Computed values

revTPSS run on PbSi3CGe3 in Pmm2, (100)-plane biaxial strain: +1% finished: density of states within about 0.2 eV of the Fermi level = 0.202 states/eV per atom
GFN1-xTB (tight binding) run on AlB5As6 in Pm, (100)-plane biaxial strain: +1% finished: volume = 15 Å³/atom
GFN1-xTB (tight binding) run on TiO2(B) in C2/m, (100)-plane biaxial strain: +1.5% finished: energy relative to the unstrained cell = 3.552 meV/atom, mean in-plane stress, positive in tension = 3.500 GPa
PET-OMAD-S (machine-learned potential) run on ordered Cd0.5Zn0.5S in P-4m2, at a pressure of 4.5 GPa finished: volume = 21 Å³/atom
DFT (PBE) run on rock salt NbC (remark: without LO-TO splitting) finished: top optical phonon = 517 cm-1; vs lab value: zone-centre TO phonon 17 THz, or 567 cm⁻¹ (zone-centre optical mode, TO and LO not distinguished)
PBE0+D3(BJ)-ATM run on Mg3HgSTe3 in Pmm2, -1% uniaxial strain along [100] finished: calculated smallest direct gap = 2.606 eV
DFT-LDA run on La2BiAlO6 in C2/m finished: mean electron mass = 1.16 m_e
DFT-LDA run on Hf2ZrMoO8 in Amm2 finished: largest spin moment on one atom = 1.612 μB
PET-OMat-S (machine-learned potential) run on Co2AuIn2 in P3m1 (remark: without LO-TO splitting) finished: top optical phonon = 234 cm-1
PBE0@PBE run on ordered Ta1.5Nb0.5O5 in Pm finished: calculated smallest direct gap = 4.906 eV
DFT (PBE) run on ordered W0.5Mo0.5N in Pmc21, (100)-plane biaxial strain: +3% finished: calculated band gap = 0.0 eV
SevenNet-0 (machine-learned potential) run on Hf2TiN2 in R3m finished: elastic constant C44 = 27.93 GPa, Poisson's ratio (Hill average) = 0.370, longitudinal speed of sound in a polycrystal = 4.663 km/s, transverse speed of sound in a polycrystal = 2.121 km/s, elastic Debye temperature = 300.7 K
optB88-vdW run on 8H-SiC, +0.75% [11-20] uniaxial strain finished: hole mass (harmonic mean over directions) = 0.665 m_e; vs lab value: unstrained SiC (α, P63mc): hole mass 1 m_e (weighted average)
DFT-LDA run on TaSe2 in P63/mmc finished: calculated band gap = 0.0 eV; vs lab value: band gap 0 eV (a metal, no gap)
HSE06@PBE run on ordered MoSe1.5Te0.5 in P3m1 finished: calculated band gap = 1.0 eV; vs lab value: MoSe1.5Te0.5 (alloy, P63/mmc): optical gap 1.42 eV (1 layer, photoluminescence peak)
r2SCAN meta-GGA run on V4CN3 in Pm-3m, under uniaxial strain of -3.6% in the [001] direction, other dimensions fixed (remark: doubtful) finished: energy relative to the unstrained cell = 29.36 meV/atom